First-principles data

r2SCAN meta-GGA predicts that rhombohedral lanthanum aluminum oxide has an ε_inf of 4.40, a frequency of the lowest Γ-point optical mode of 33 1/cm and a highest optical phonon frequency for q → 0 including the nonanalytic term of 767 1/cm. Measurements on it find an electronic permittivity of 4.51 (perovskite, single crystal, FTIR reflectivity with factorized TO-LO fit).
r2SCAN meta-GGA gives the (0001) BaTh3Au2Ge4 surface [R-3m] (alternative slab cut) a γ_surf of 1.06 J m-2.
band alignment in G0W0 (on r²SCAN's bands) predicts that the (010) gallium oxide chloride surface [Pca2_1] has an IP (G0W0) of 10.24 eV and a G0W0 electron affinity of the most stable surface of 4.20 eV.
r²SCAN, with faces that a learned potential relaxed and DFT didn't gives SmZnPO [P4/nmm] a formation energy of a 5 nm nanoparticle from MLIP-relaxed slabs (no DFT relaxation) of -1.896 eV atom⁻¹.
Our DFT code (LDA) predicts that the type-A PtSi2/Si interface with a doping concentration of 2.5 × 10²⁰ cm⁻³ has a ΦBn of 0.385 eV, a work of separation of 2.45 J m-2, a depth of the Fermi level in the slab's own bands of 0.00 eV, a common logarithm of the n-contact specific contact resistance of -8.90 Ω cm² and a log10 of the p-type specific contact resistance of -9.01 Ω cm².
r2SCAN meta-GGA gives calcium tin oxide [Pnma] a volumetric mass density of 5.55 g cm⁻³, a signed distance to the hull of all other phases (positive above) of -24 meV per atom and a cohesive energy of the solid of 5.27 eV atom⁻¹. Experiment gives it a density of 5.572 g/cm³ (perovskite type, X-ray cell volume).
Our DFT code (r²SCAN) gives 4H-SiC, doped with 10^20.6 cm⁻³ Ga, grown at 2200 °C with anion share 1 (remark: in holes, at the solubility limit) a log10 of the doping limit per cubic centimeter of 19.38.
HSE06 hybrid DFT gives ilmenite sodium bismuthate(V) [R-3] a calculated band-gap energy of 2.64 eV. In experiments on it, the band gap is 2.53 eV.
Our DFT code (PBEsol) predicts that SiC: 4H-SiC with 3 C and 1 H added, and 1 Si removed, in charge state +1, structure 81eb8e has an energy relative to the starting structure of -0.09 eV.
HSE06+D3 gives ScZnAsO [R-3m] a net magnetization of 0.00 Bohr magnetons per atom.
r2SCAN meta-GGA predicts that VMn2CoSb2 [P-4m2] has a volumetric mass density of 7.20 g cm⁻³, a signed distance to the hull of all other phases (positive above) of 68 meV per atom, a cohesive energy of the solid of 3.66 eV atom⁻¹ and a D(EF) of 0.45 per eV per atom.
HSE06 hybrid DFT predicts that RhAsO4 [I4_1md] has a calculated smallest direct band-gap energy Eg,dir of 1.81 eV.
r2SCAN meta-GGA predicts that La2ZnO4 [Cmce] has a heat of formation of -3.04 eV atom⁻¹.
r²SCAN+U ΔSCF estimate, scaled to measurement (by force constants at a structure that a learned potential relaxed and DFT didn't) gives KNaSiO3 [P2_1] (site: K) an estimated Eu²⁺ 5d–4f emission energy of 2.40 eV.
r²SCAN+rVV10 gives Li2PdO3 [C2/m] a heat of formation of -1.48 eV atom⁻¹.
DFT (PBE) gives the (110) Ba2Bi surface [I4/mmm] a γ_surf of 0.40 J m-2.
r2SCAN meta-GGA gives Sr2IrTaO6 [C2/m] a calculated band-gap energy of 1.87 eV.
DFT (PBE) predicts that Cs2Ni3RhAs4 [P-4m2] has a net magnetization of 0.00 Bohr magnetons per atom.
Our DFT code (r²SCAN) gives Zn-doped GaAs (10^16.9 cm⁻³) grown at 1000 °C with an anion share of 0.6 a log10 p (cm^-3) of 16.88, an acceptor level EA of 0.0222 eV, a log₁₀ of the solubility C_sol in cm⁻³ of 20.79 and a supersaturation in energy terms of -1.72 eV.
r²SCAN, with faces that a learned potential relaxed and DFT didn't gives Ce2SnS5 [Pbam] a formation energy of a 5 nm nanoparticle from MLIP-relaxed slabs (no DFT relaxation) of -1.548 eV atom⁻¹.
HSE06 hybrid DFT predicts that SiO(SO4) [C2/c] has a calculated smallest direct band-gap energy Eg,dir of 7.52 eV.
Our DFT code (PBEsol) predicts that Si: the Si(001) surface with 1 C, 1 Si, 1 Sn and 2 H added, structure d9dc2a has an energy relative to the starting structure of -2.14 eV.
learned potential, on a structure that it relaxed and DFT didn't gives the (001) surface of LaCuBiSb [P4/nmm] a hydrogen adsorption energy predicted by a machine-learning interatomic potential on a structure optimised by the potential rather than by DFT of -0.18 eV, a MLIP adsorption energy of CH3 at the MLIP-relaxed geometry, without DFT relaxation of 0.49 eV and a H adsorption energy minus CH3 adsorption energy from a machine-learned potential (geometry optimised with that potential, not DFT) of -0.67 eV.
r²SCAN+rVV10 gives Zn3AsICl2 [Pm] an atomic volume of 26.6 Å³/atom.
r2SCAN meta-GGA gives Mg3BN3 [P63/mmc] an atomic volume of 12.4 Å³/atom. Measurements on Mg3BN3 (P63/mmc) find a volume of 12.46 Å³/atom (diffraction).
r²SCAN ΔSCF energy and orbital transition dipole, with a fixed refractive index gives hBN with C on B(0,0) N(-1,-2) at (+2, +2)% strain a spontaneous emission lifetime of 15.6 ns.
VASP (PBE, half hole) gives the +0.5%-strained HS–Si(O)–O–Si–CN dimer surface a shift of the nitrogen 1s core level of -0.85 eV and a ΔBE(Si 2p, right atom) of 1.53 eV.
r2SCAN meta-GGA predicts that the (0001) ThAlGeSi surface [P-3m1] has a r²SCAN barrier height Eb for dissociative chemisorption of gaseous H2 of 0.92 eV, a r2SCAN TS energy for H2 dissociation relative to the gas-phase molecule and clean surface of 0.92 eV and a r2SCAN dissociative adsorption energy of H2 (adjacent fragments) of -0.61 eV.
r2SCAN meta-GGA predicts that MgPtSi [Pnma] has an atomic volume of 16.0 Å³/atom.
Our DFT code (PBE) predicts that Fe Σ3(111) with Ta and Ti has a solute segregation energy of -0.635 eV per solute and a GB expansion δz of 1.40 Å.
r2SCAN meta-GGA predicts that BeCo2O4 [P-3m1] has a net magnetization of 0.00 Bohr magnetons per atom.
r2SCAN meta-GGA gives Na4Pt2B [I4/mmm] a heat of formation of -0.19 eV atom⁻¹.